Calculated properties

Compound & Space group & Case & Functional & Remark & Result & experiment \\
\hline
SnMnMg & P4/nmm & - & AM05 & - & density of states within about 0.2 eV of the Fermi level 0.741 states/eV per atom; spin polarisation near the Fermi level -23.09 %; largest spin moment on one atom 2.542 μB & - \\
Co$_2$LaGeP & I4mm & - & OFR2 & - & density of states within about 0.2 eV of the Fermi level 0.579 states/eV per atom; spin polarisation near the Fermi level 10.66 %; largest spin moment on one atom 0.739 μB & - \\
SnHf$_2$N & R3m & - & WC & - & density of states within about 0.2 eV of the Fermi level 0.363 states/eV per atom; mean Fermi velocity 6.632 10⁵ m/s & - \\
RhMo & P2$_1$/m & - & HSE06 & - & density of states within about 0.2 eV of the Fermi level 0.621 states/eV per atom; mean Fermi velocity 6.197 10⁵ m/s & - \\
face-centered cubic Ir & - & - & vdW-DF-cx & - & density of states within about 0.2 eV of the Fermi level 0.927 states/eV per atom; mean Fermi velocity 7.803 10⁵ m/s; Drude plasma energy (mean over directions) 10.58 eV; resistivity times mean free path, ρλ (mean over directions) 3.708 10⁻¹⁶ Ω m² & Ir (Fm-3m): product of resistivity and mean free path 3.8 10⁻¹⁶ Ω m² (film, 295 K, by Fuchs' model, Fuchs-Sondheimer fit of resistivity against thickness) \\
PtLa$_2$CaN & P4/mmm & - & r2SCAN & - & density of states within about 0.2 eV of the Fermi level 0.817 states/eV per atom & - \\
IrTiGeSi & Cmmm & in the RuIrGeSi lattice & r2SCAN & - & density of states within about 0.2 eV of the Fermi level 0.657 states/eV per atom & - \\
Nb$_3$Sc & P6$_3$/mmc & - & r2SCAN & - & density of states within about 0.2 eV of the Fermi level 1.113 states/eV per atom & - \\
InZr$_3$ & Pm-3n & - & LDA & - & density of states within about 0.2 eV of the Fermi level 1.113 states/eV per atom & - \\
CuMo$_3$Ti$_4$ & Pmmm & - & r2SCAN+rVV10 & - & density of states within about 0.2 eV of the Fermi level 1.020 states/eV per atom & - \\
Pb$_3$Ge$_3$Si$_2$ & Pmm2 & - & optPBE-vdW & - & density of states within about 0.2 eV of the Fermi level 0.163 states/eV per atom & - \\
PdTiTe$_4$ & P-3m1 & in the PtPdTe$_4$ lattice & PBEsol+SOC & doubtful: the average over energy may be far from the value at the Fermi level itself, and can even change the other way & density of states within about 0.2 eV of the Fermi level 0.624 states/eV per atom & - \\
PtCaAs & P-6m2 & in the LaPtAs lattice & HSEsol & - & density of states within about 0.2 eV of the Fermi level 0.391 states/eV per atom; mean Fermi velocity 6.880 10⁵ m/s & - \\
SnCuS$_3$ & R-3 & uniaxial ε_[0001] = -2.25%, ε$_⊥$ = 0 & rVV10 & - & density of states within about 0.2 eV of the Fermi level 0.813 states/eV per atom; energy relative to the unstrained cell 1.268 meV/atom; uniaxial stress, positive in tension -0.881 GPa & - \\
Al$_2$Co$_3$Mo$_3$ & R32 & at 4 GPa & PBEsol & - & density of states within about 0.2 eV of the Fermi level 0.845 states/eV per atom & - \\
AuMo & Cmme & - & LDA & - & density of states within about 0.2 eV of the Fermi level 0.675 states/eV per atom; mean Fermi velocity 5.295 10⁵ m/s & - \\
GaInPd$_2$ & P4/mmm & - & optB88-vdW & - & density of states within about 0.2 eV of the Fermi level 0.357 states/eV per atom; mean Fermi velocity 7.990 10⁵ m/s & - \\
Ta5Mo & P4/mmm & - & HSE06 & - & density of states within about 0.2 eV of the Fermi level 0.988 states/eV per atom & - \\
L12 MnNi3 & Pm-3m & -0.8% biaxial strain in the (001) plane & TM & - & density of states within about 0.2 eV of the Fermi level 0.761 states/eV per atom; mean Fermi velocity 3.240 10⁵ m/s; spin polarisation near the Fermi level 10.25 %; largest spin moment on one atom 3.284 μB; energy relative to the unstrained cell 1.232 meV/atom; mean in-plane stress, positive in tension -2.000 GPa & unstrained MnNi3 (Pm-3m): ordered moment 3.2 μB (for Mn, ordered alloy) \\
In$_3$HfSc$_2$ & P4/mmm & - & r2SCAN & - & density of states within about 0.2 eV of the Fermi level 0.862 states/eV per atom; Drude plasma energy (mean over directions) 3.810 eV; Drude plasma energy (in the basal plane) 4.137 eV; Drude plasma energy (along c) 3.053 eV; resistivity times mean free path, ρλ (mean over directions) 15.32 10⁻¹⁶ Ω m²; resistivity times mean free path, ρλ (in the basal plane) 12.84 10⁻¹⁶ Ω m² & - \\
RuCoNiAl3 & P4mm & +1% biaxial strain in the (001) plane & HSE06 & - & density of states within about 0.2 eV of the Fermi level 0.196 states/eV per atom; energy relative to the unstrained cell 2.912 meV/atom; mean in-plane stress, positive in tension 3.891 GPa & - \\
W3VSi4 & Pmmm & - & LDA & - & density of states within about 0.2 eV of the Fermi level 0.609 states/eV per atom & - \\
MgZn5 & P-6m2 & on the lattice of MgAl5 & PBEsol & - & density of states within about 0.2 eV of the Fermi level 0.315 states/eV per atom; Drude plasma energy (mean over directions) 8.728 eV; Drude plasma energy (in the basal plane) 7.872 eV; Drude plasma energy (along c) 10.23 eV; resistivity times mean free path, ρλ (mean over directions) 8.819 10⁻¹⁶ Ω m²; resistivity times mean free path, ρλ (in the basal plane) 10.33 10⁻¹⁶ Ω m² & - \\
LuCo2Ge2 & I4/mmm & - & HISS & - & density of states within about 0.2 eV of the Fermi level 0.191 states/eV per atom & - \\